SrAl4S7 in C2/c, -1% uniaxial strain along [010] / PET-MAD-S 1.6 (machine-learned potential) / volume: 24.2 Å³/atom
YNbO4 in Cmc21 / DFT (PBEsol) / volume: 13.0 Å³/atom; vs observed: YNbO4 (C2/c): volume = 12.36 Å³/atom (diffraction)
F6 Hg1 Pd1 in R$\bar{3}$ / PBEsol+U / volume: 13.9 Å³/atom
Ag1 Cl4 Cs5 in I4/mmm / HSE06 hybrid DFT / volume: 46.1 Å³/atom
aluminium in Im$\bar{3}$m / r2SCAN meta-GGA / volume: 16.2 Å³/atom; vs observed: Al (Fm-3m): volume = 16.41 Å³/atom (diffraction)
Pb1 Si7 in Cmm2 / PET-OMAD-S (machine-learned potential) / volume: 23.3 Å³/atom
In2 P3 S3 Tl3 in Pmm2 / MS1 / volume: 28.3 Å³/atom
K2NiF4-type Ca2SiO4 in I4/mmm, -1% biaxial strain in the (100) plane / HSE06 hybrid DFT / volume: 10.4 Å³/atom; vs observed: unstrained Ca2SiO4 (P21/c): volume = 14.02 Å³/atom (298 K, diffraction)
breithauptite (NiSb) in P63/mmc / optB88-vdW / volume: 17.8 Å³/atom; vs observed: volume = 17.22 Å³/atom (diffraction)
Pb3 Se1 Sn2 Te4 in I4mm, +1.2% uniaxial strain parallel to [100] / r2SCAN+rVV10 / volume: 32.4 Å³/atom
caesium iodate in Pmn2$_1$ / HSE06 hybrid DFT / volume: 21.3 Å³/atom; vs observed: CsIO3 (R3m): volume = 20.37 Å³/atom (296 K, diffraction)
MnP-type nickel monosilicide, +0.75% uniaxial strain parallel to [010] / r2SCAN meta-GGA / volume: 11.9 Å³/atom; vs observed: unstrained NiSi (Pnma): volume = 12.09 Å³/atom (diffraction)
Cu3 Zr1 in P6$_3$/mmc / r2SCAN+SOC / volume: 14.5 Å³/atom
B2 Ti1 V1 in Amm2, at 10 GPa / r2SCAN meta-GGA / volume: 9.4 Å³/atom
Hf5 Pt3 in P$\bar{4}$m2 / optPBE-vdW / volume: 19.0 Å³/atom
ZrCuAl2 in Cmcm / DFT (PBEsol) / volume: 16.0 Å³/atom